Simulation summary

- Sr3P2 (I-42d): r2SCAN+rVV10 incompressibility 38 GPa
- Sr$_2$Na$_3$SbO$_6$ (Fddd): HSE06 hybrid DFT calculated smallest valence-to-conduction band separation at the same k-point 4.17 eV, calculated E$_g$ (with SOC) 4.03 eV
- chalcopyrite SnBeAs$_2$ (I-42d): r2SCAN+rVV10 total magnetic moment per atom 0.0 μ_B/atom
- CoAs$_2$O$_6$ (P-31m): r2SCAN+rVV10 average volume per atom 10 Å3/atom
- Y2Sc2Ge2O (I4/mmm), no spin: r2SCAN meta-GGA shear modulus G 60.4 GPa, modulus of elasticity in tension 150 GPa
- NaTlS3 (Cm): r2SCAN+rVV10 average volume per atom 25 Å3/atom
- kesterite SnBeCu$_2$Se$_4$, nickel interstitial: the study of a defect in HSE06 (with r2SCAN's lattice and size correction) donor ionisation energy E$_C$ − E$_D$ calculated with HSE06 0.44 eV, distance of the deepest charge transition level from the closer band edge, calculated with HSE06 0.44 eV
- Bi$_3$Nd$_5$ (P6$_3$/mcm): r2SCAN+rVV10 elongation of the Wulff shape 1, flatness of the Wulff polyhedron 1.023, fraction of the Wulff shape covered by the predominant {hkl} family 44 %, weighted surface energy of the Wulff shape 1.02 J/m², ΔE$_f$ (5 nm particle) -0.717 eV atom⁻¹, sphericity Ψ of the equilibrium particle shape 0.95
- Y$_4$Si$_3$ (I-43d), selenium interstitial: r2SCAN meta-GGA ΔM$_{tot}$ of the cell on adding one Se atom 0.00 Bohr magnetons
- Ga$_5$AuCa$_2$ (Amm2), (010) facet: r2SCAN meta-GGA (remark: on (010), next to Ca and Ga) r2SCAN activation energy for H$_2$ dissociation from the gas phase 0.233 eV, kinetic barrier to dissociation of surface-bound H$_2$ with the r2SCAN meta-GGA 0.29 eV, r2SCAN transition-state energy for H$_2$ dissociation 0.23 eV
- La5Pb2As (Pbam), (201) surface: r2SCAN+rVV10 work function 3.3 eV
- Zr4GaC2 (Cmcm): r2SCAN+rVV10 total magnetic moment per atom 0.0 μ_B/atom
- GaSbSe$_3$ (Cmc2$_1$): r2SCAN+rVV10 total magnetic moment per atom 0.0 μ_B/atom
- Zr$_3$NaN$_4$ (R-3m), (0001) facet: r2SCAN meta-GGA ΔE$_{ads}$ of undissociated NH$_3$ at the r²SCAN level -0.79 eV
- Hg(C5H3N6)2·2H2O (P21/c): G0W0 from r2SCAN, before the exciton calculated G0W0 band gap without excitonic effects 5.49 eV
- SnRbF$_3$ (R-3): vdW-DF-cx average volume per atom 21 Å3/atom; vs observed: SnRbF3 (P21/c): volume 20.64 Å³/atom (296 K, diffraction)
- VLa$_{16}$Si$_{11}$ (P-4), (100) facet: r2SCAN meta-GGA surface formation energy 0.9 J/m²
- ordered Ba$_{0.5}$Ca$_{0.5}$O (I4$_1$/amd): r2SCAN meta-GGA average volume per atom 18 Å3/atom
- olivine-type Mg2SiS4 (Pnma), anion: S: r2SCAN meta-GGA energy change on hydrolysis to give H$_2$S -1.09 eV per H₂O
- CuBa$_2$O$_2$Cl$_2$ (I4/mmm): r2SCAN+rVV10 calculated band gap 0.4 eV
- Lu2HgO4 (C2/m): r2SCAN meta-GGA total magnetic moment per atom 0.0 μ_B/atom
- TbRu4P12 (Im-3), (100) surface: r2SCAN meta-GGA surface formation energy 1.4 J/m²
- Y$_3$PdP$_4$O$_{16}$ (P1): r2SCAN meta-GGA volumetric mass density 4.53 g/cm^3, decomposition energy ΔE$_d$ (compound minus competing phases) 75 meV per atom, cohesion energy 5.91 eV atom⁻¹
- LiAlTe2 (I-42d), (101) surface: band alignment in G0W0 (on r2SCAN's bands) (remark: from the mean of two faces 0.8 eV apart; about 0.3 eV more on a face of like energy) IP (G0W0) 6.61 eV, EA (G0W0) 2.88 eV